We ran r²SCAN+D3(BJ) on C12H12Br4CuN2 (P-1, triclinic) (external pressure of 2 GPa) and found that its atomic volume is 11.0 Å3/atom. Measurements on C12H12Br4CuN2 (P-1) at ambient pressure find a volume of 12.62 Å³/atom (120 K, diffraction).
We ran PBEsol on AlGaInN3 (P-4m2, tetragonal) (Pmm2 atomic arrangement with 40% mixed pairs) (remark: doubtful: a label or description may not fit the structure that was computed) and found that its energy per atom referenced to the Pmm2-ordered phase with 60% unlike pairs is 3.380 meV atom⁻¹.
When LiS (P63/mmc, hexagonal) (biaxially strained by +4.5% in the (0001) plane, cell otherwise fixed) is calculated with r2SCAN, the conduction-band effective mass is 0.66 m_e.
When Br3Cl2GeINa2 (Cm, monoclinic) is calculated with HSE06 (remark: doubtful), the harmonic average of the effective mass of holes over crystal directions is 1.251 m_e.
We ran PBEsol on ordered Pd2AgMg0.5Zn0.5 (P4/mmm, tetragonal) and found that its lowest optical phonon frequency at Γ (imaginary shown as negative) is 97.70 cm-1.
When Ge2LaMo2O16Y3 (C2, monoclinic) is calculated with PBEsol, the atomic volume is 12.1 Å3/atom.
When CdS3SeSn3 (R3m, rhombohedral) is calculated with r2SCAN (remark: doubtful: the gap is so narrow that the bands may be inverted), the conduction-band effective mass is 0.17 m_e.
When Ca3HfMoO7 (I4mm, tetragonal) is calculated with MACE-MPA-0 (machine-learned potential) (remark: without LO-TO splitting), the highest-frequency Γ mode without LO–TO splitting is 700 cm-1.
When baddeleyite-type O2Ti (+2% axial strain in the [010] direction) is calculated with mBEEF, the harmonic average of the effective mass of holes over crystal directions is 1.064 m_e. When unstrained O2Ti (anatase, I41/amd) is measured, the hole mass is 0.8 m_e (298 K).
We ran r2SCAN on AuBa2CoN (P4/mmm, tetragonal) (biaxial ε_∥ = +0.5%, (001) plane) and found that its unit-cell parameter a is 5.776 angstrom, its unit-cell parameter c is 3.533 angstrom, its density ρ is 7.672 g/cm³, its avg. NN distance r_NN is 2.539 angstrom, its d_min(N–first shell) is 1.767 angstrom and its longest N bond length in the first coordination shell is 1.767 angstrom.
We ran LDA on AlPbZnZr (Pmmm, orthorhombic) and found that its density of electronic states g(E) within roughly 0.2 eV on either side of the Fermi level is 0.444 states/eV per atom, its Hill shear modulus is 39.79 GPa, its polycrystalline Young's modulus (Hill) is 105.1 GPa, its Voigt-Reuss-Hill Poisson ratio ν_VRH is 0.321, its polycrystalline longitudinal elastic wave velocity v_l is 4.167 km s⁻¹ and its transverse sound velocity v_t of the polycrystalline aggregate is 2.139 km s⁻¹.
When HfTa (Pm-3m, cubic) (biaxial ε_∥ = -1.5%, (001) plane) is calculated with HSE06 (remark: doubtful), the strain energy per atom is -9.299 meV atom⁻¹.
We ran LDA on ordered PbSe0.5S0.5 (P4/mmm, tetragonal) (strained +4.5% in shear between [001] and [110]) and found that its calculated bandgap energy is 0.00 eV. As measured, unstrained PbSe0.5S0.5 (alloy, Fm-3m) has a band gap of 0.33 eV (300 K).
We ran HSE06 on ordered BeS0.2Te0.8 (Imm2, orthorhombic) and found that its calculated bandgap energy is 2.27 eV.
When Nb3Ru (Cmcm, orthorhombic) is calculated with WC, the density of electronic states g(E) within roughly 0.2 eV on either side of the Fermi level is 0.623 states/eV per atom.
When Ti2Fe2Ir2AlGa (P-4m2) is calculated with WC, the ΔH_f is -0.74 eV per atom.